Computed values

According to r2SCAN+D3(BJ), an atomically thin sheet of Bi2S3 (2L, θ = 0°, S aligned over a deeper S atom) has a computed band gap of 1.14 eV. At the HSE06@PBE level, a sheet of SnSb2Se2Te2 (two layers, parallel, Te over Sn) (remark: doubtful: the gap is so narrow that the bands may be crossed or inverted) shows a computed band gap of 0.11 eV. According to DFT-LDA, a sheet of GeSb2S4 (remark: doubtful: the gap is so narrow that the bands may be crossed or inverted) has a computed band gap of 0.04 eV. According to HSE06 hybrid DFT, Ba4TeSe3 in Pm-3m has a computed band gap of 2.70 eV. According to LAK, orthorhombic Al4RuCuNbTi in Pmm2, orthorhombic ((1+1) SL) has a computed band gap of 0.00 eV. According to HSE06 hybrid DFT, an atomically thin sheet of BiSbTe3 (bilayer, one layer rotated by 180°, Te directly above Sb) has a computed band gap of 0.77 eV. At the DFT-LDA level, a sheet of ZrTe2 shows a computed band gap of 0.00 eV. According to DFT-LDA, an atomically thin sheet of GaSb (180°-twisted bilayer, Sb-on-Sb stacking) has a computed band gap of 0.00 eV. According to optB88-vdW, orthorhombic Ga2NAs in Pmn21, orthorhombic has a computed band gap of 0.00 eV. According to r2SCAN+D3(BJ), an atomically thin sheet of GaS (parallel bilayer, S-on-S stacking) has a computed band gap of 2.58 eV. At the TPSS level, cubic LaAlO3 in Pm-3m shows a computed band gap of 3.55 eV. As measured, LaAlO3 (R-3c) has a band gap of 5.6 eV (single crystal, optical measurement). At the DFT (PBEsol) level, trigonal GaAlIn4As4Sb2 in P3m1, trigonal ((1+1) SL) shows a computed band gap of 0.00 eV. According to HSE06@PBE, monoclinic PtAs2 in C2/c, monoclinic (remark: doubtful: the k-points may have missed a band edge, or a crossing of bands) has a computed band gap of 0.88 eV. In experiments on PtAs2 (Pa-3), the band gap is 0.55 eV. According to HSE06 hybrid DFT, antifluorite Rb2Se has a computed band gap of 2.83 eV. According to PBE+D2, a sheet of MoSe2 (two layers, parallel, Se over Se) has a computed band gap of 1.43 eV. At the PBE+D3(BJ) level, WMoSeSTe2 in P3m1 (1 + 1 superlattice) shows a computed band gap of 0.44 eV. According to HSE06@PBE, monoclinic Ta2LuLaO8 in C2, monoclinic ((1+1) SL) has a computed band gap of 5.90 eV. At the DFT (PBE) level, MgCd3Se4 in P-43m shows a computed band gap of 0.98 eV. According to DFT (PBE), Ca2PbSn5 in Pmmm has a computed band gap of 0.00 eV. According to PBEsol+D3(BJ), 4H-ZnSe in P63mc, hexagonal has a computed band gap of 1.26 eV. Experiment gives ZnSe (zincblende, F-43m) a band gap of 2.7 eV (298 K). According to LDA (VWN), an atomically thin sheet of PtSSe (bilayer, parallel stacking, Se over S) has a computed band gap of 0.84 eV. According to HSE06@PBE, monoclinic Al2GaInP4 in Pm, monoclinic ((1+1) SL) has a computed band gap of 2.06 eV. At the DFT (PBE) level, rhombohedral Zr3Hf3C2N2 in R3, rhombohedral ((2+2) SL) shows a computed band gap of 0.00 eV. According to PBEsol+D3(BJ), an atomically thin sheet of Tl2O (double layer, interlayer rotation 180°, Tl over a subsurface Tl site) has a computed band gap of 0.82 eV. At the HSE06 hybrid DFT level, an atomically thin sheet of GaInS2 (bilayer, one layer rotated by 180°, S directly above In) shows a computed band gap of 2.40 eV. At the DFT-LDA level, an atomically thin sheet of GaInSe2 (bilayer, parallel stacking, Se over In) shows a computed band gap of 0.84 eV. At the DFT (PBE) level, rhombohedral In2SbBi in R3m, rhombohedral shows a computed band gap of 0.00 eV.